Calculated properties

* wurtzite CdS [P6₃mc]: r2SCAN meta-GGA volume 25.5 A^3/atom; vs measured: volume = 25.12 Å³/atom (diffraction)
* CaLaPt [Cmcm]: r2SCAN meta-GGA volume 31.4 A^3/atom
* Cr2WRh9 [P-3m1]: PET-OMat-S (machine-learned potential) volume 13.9 A^3/atom
* tetragonal ZnAg₂Au [I4/mmm]: r²SCAN+rVV10+SOC volume 16.2 A^3/atom